Simulation summary

Crystal, Symmetry, Case, Theory, Remark, Result, measured
cubic Ba2UMnS6, Fm-3m, -, r2SCAN, -, largest atomic spin magnetic moment 4.160 μ_B, -
triclinic C8H12S4, P-1, at 0.5 GPa, DD-RSH-CAM, -, theoretical min. direct gap 4.272 eV, -
CuMoO4-III, P-1, -, r2SCAN, not the ground state, ΔHf -1.65 eV atom⁻¹, "formation enthalpy = -225 kcal/mol, or -1.63 eV/atom (298 K)"
orthorhombic Be2ZnS2Se, Cmc2_1, -, r2SCAN, -, volume per atom 16.9 A^3/atom, -
rhombohedral ZnIn2GeO6, R3, -, mBJ, -, electron effective mass m* 0.30 mₑ, -
α-O, C2/m, C2/m symmetry prior to optimization, HSE06+D3, -, theoretical band gap Eg 4.30 eV, -
orthorhombic MoRu4Co3, Cmm2, at 3 GPa, PBEsol, -, theoretical band gap Eg 0.00 eV, -
K3NaAu2Sb2, Pm, -, PBEsol, doubtful, ⟨ε∞⟩ 9.372; isotropically averaged refractive index n(λ → ∞) 3.061, -
monoclinic In5Sn2, C2/m, "ε_[100] = +1.5%, uniaxial", r2SCAN, -, lattice parameter a 11.09 Å; length of lattice vector b 4.755 Å; lattice constant c 7.172 Å; crystallographic density Dx 7.171 g/cm3; mean nearest-neighbour (NN) spacing 3.271 Å; minimum first-shell coordination distance d_min of Sn 3.239 Å, -
trigonal Ta2TiNb3C6, P3m1, -, r2SCAN, -, volume per atom 13.9 A^3/atom, -
orthorhombic RhCo3Ni2, Amm2, -, SevenNet-0 (machine-learned potential), -, lowest zone-center optical phonon frequency (negative if imaginary) 93.82 cm-1, -
rhombohedral CsUF6, R-3, -, PBEsol, -, lattice parameter a 8.104 Å; lattice constant c 8.386 Å; crystallographic density Dx 5.065 g/cm3; mean nearest-neighbour (NN) spacing 2.203 Å, "a = 8.02, c = 8.435 Å (diffraction)"
rhombohedral PtNi3S6, R-3, ordered R-3 structure with 50% unlike-atom pairs, PBEsol, -, ΔHf -0.39 eV atom⁻¹, -
Mn2NiAl3, P4/mmm, -, BLYP, -, magnetization M 0.70 Bohr magnetons per atom, -
trigonal Co8NiPt, P3m1, -, PBEsol, -, magnetization M 1.40 Bohr magnetons per atom, -
NaRbLa2O4, P-6m2, -, r2SCAN, -, volume per atom 18.1 A^3/atom, -
r-BN, R3m, "+4.5% shear, axes [1-100] and [11-20]", GFN1-xTB (tight binding), -, theoretical min. direct gap 4.035 eV, "BN (hexagonal (layered), P63/mmc): smallest direct gap = 6.42 eV (film, 300 K, photocurrent excitation spectroscopy)"
CuCrO4, Cmcm, +1.6% uniaxial strain along [100], HSE06, -, magnetization M 0.17 Bohr magnetons per atom, -
tetragonal YbBiO4, I4_1/amd, constrained to the YbVO4 lattice, PBEsol, -, electron effective mass m* 0.17 mₑ, -
orthorhombic UAu2, Cmmm, +1% (001) biaxial strain, SevenNet-l3i5 (machine-learned potential), -, total energy per atom referenced to zero strain 2.999 meV atom⁻¹; average of the two in-plane principal stresses (tension taken as positive) 2.251 GPa, -
Al4Ni3Ag, P-4m2, -, MACE-MPA-0 (machine-learned potential), -, volume per atom 13.5 A^3/atom, -
monoclinic C8H18N2Se4, C2/m, -, r²SCAN+D3(BJ), -, crystallographic density Dx 2.035 g/cm3; mean nearest-neighbour (NN) spacing 1.202 Å; lattice parameter a 14.74 Å; length of lattice vector b 7.321 Å; lattice constant c 6.942 Å; angle between the a and c axes of the conventional cell 93.53 °, -
GaAl3P4, Pmm2, -, PBEsol, -, maximum first-shell bond length around gallium 2.362 Å, -
monoclinic UCd2O5, C2/c, -, LDA+SOC, -, theoretical band gap Eg 1.72 eV, -